DFT results

Q: What does PET-OMat-S (machine-learned potential) give for AgCrRh2 intermetallic (space group P4/mmm, No. 123)?
A: The bulk modulus is 168 GPa.

Q: What does DFT-r2SCAN give for ZrNi2Si2 (space group I4/mmm) (+4.5% shear strain between [100] and [001])?
A: The mean distance to the nearest neighbour is 2.356 Å, the shortest distance from Si to its first shell of neighbours is 2.231 Å and the longest distance from Si to its first shell of neighbours is 2.328 Å.

Q: What does PBE0 give for AcLaTl2Te3Se (space group C2/m) (+0.5% biaxial strain in the (001) plane)?
A: The theoretical band gap is 2.49 eV.

Q: What does B3PW91 give for the rubidium silver thallium selenide RbAg2TlSe2 (space group P-3m1, No. 164) (ordering with P-3m1 symmetry, 62% of pairs unlike)?
A: The theoretical band gap is 1.46 eV.

Q: What does DFT-PBEsol give for AuLi8 (space group I4/mmm)?
A: The volume is 17.8 Å³ per atom.

Q: What does vdW-DF-C09 give for La4GeP2Se (space group Imma, No. 74) (remark: doubtful: it includes the strain energy of another functional's geometry)?
A: The energy relative to the P2/m order is -0.093 meV/atom.

Q: What does DFT-HSE06 give for the lithium lutetium nickel silicide LiLuNiSi (space group F-43m, No. 216)?
A: The theoretical smallest direct gap is 1.258 eV and the hole mass (harmonic mean over directions) is 0.252 m_e.

Q: What does SevenNet-l3i5+D3(BJ) (machine-learned potential) give for C6Br3I3 (space group C2/c, No. 15) (remark: without LO-TO splitting)?
A: The highest zone-center phonon is 1433 cm⁻¹.

Q: What does DFT-PBEsol give for PbGe13Si2 (space group P3m1)?
A: The density of states within about 0.4 eV of the Fermi level is 0.108 states/eV per atom.

Task: estimate the MS2 result for InAlAsSb (space group Pmc21) (remark: doubtful: it includes the strain energy of another functional's geometry).
Answer: formation energy -0.24 eV per atom

Task: estimate the TPSS result for TiIr (space group P4/mmm) (-1.6% uniaxial strain along [001]).
Answer: density of states within about 0.2 eV of the Fermi level 0.991 states/eV per atom, mean Fermi velocity 4.170 10⁵ m/s and uniaxial stress, positive in tension -3.267 GPa

Q: What does DFT-HSE06 give for lithium niobate-type magnesium metatitanate (uniaxially strained by +2.25% along [1-100])?
A: The mean transverse strain is -0.616 %.

Q: What does r2SCAN+D4 give for 87R-silicon carbide (space group R3m, No. 160) ((0001) plane strained biaxially by +1.6%)?
A: The energy relative to the unstrained cell is 9.971 meV/atom and the mean in-plane stress, positive in tension is 9.420 GPa.

Task: estimate the BEEF-vdW result for PtCo2 intermetallic (space group Fd-3m, No. 227).
Answer: volume 12.8 Å³ per atom

Task: estimate the MN15 result for bcc argon.
Answer: theoretical smallest direct gap 11.24 eV
Experimentally, Ar (Fm-3m) has a band gap of 14.2 eV (exciton series limit in absorption and reflection).

Task: estimate the DFT-r2SCAN result for the hafnium zirconium oxide Hf3ZrO8 (space group R-3m, No. 166) (under 15 GPa pressure).
Answer: lattice constant a 3.511 Å, lattice constant c 34.40 Å, density 10.24 g/cm³ and mean distance to the nearest neighbour 2.143 Å

Task: estimate the DFT-HSE06 result for Sc4ZrCd5 intermetallic (space group P4/mmm, No. 123).
Answer: elastic constant C33 96.38 GPa, elastic constant C44 69.88 GPa, Poisson's ratio (Hill average) 0.283, longitudinal speed of sound in a polycrystal 4.500 km/s, transverse speed of sound in a polycrystal 2.475 km/s and elastic Debye temperature 293.4 K

Task: estimate the DFT-HSE06 result for the lanthanum palladium arsenide LaPd6As (space group P4/mmm, No. 123).
Answer: density of states within about 0.2 eV of the Fermi level 0.298 states/eV per atom

Q: What does DFT-PBEsol give for the gold silver antimonide Au5Ag4Sb (space group P3m1, No. 156) (under 8 GPa pressure)?
A: The volume is 18.6 Å³ per atom.

Q: What does DFT-PBEsol give for lithium uranate (Li2UO4) (space group I4/mmm, No. 139)?
A: The volume is 13.8 Å³ per atom.
In experiments on Li2UO4 (Pnma), the volume is 11.73 Å³/atom (diffraction).

Q: What does DFT-HSE06 give for the hafnium tungsten oxide Hf7W6O30 (space group P3, No. 143)?
A: The formation energy is -2.71 eV per atom.

Q: What does DFT-r2SCAN give for GeSiCSn (space group Pmm2, No. 25)?
A: The density of states within about 0.2 eV of the Fermi level is 0.148 states/eV per atom.

Q: What does r2SCAN+rVV10 give for Ni2AuIn2 intermetallic (space group P3m1, No. 156)?
A: The volume is 16.6 Å³ per atom.

Task: estimate the DFT-r2SCAN result for Co7Ni5 (space group Pmm2) (remark: doubtful: it includes the strain energy of another functional's geometry).
Answer: formation energy 0.00 eV per atom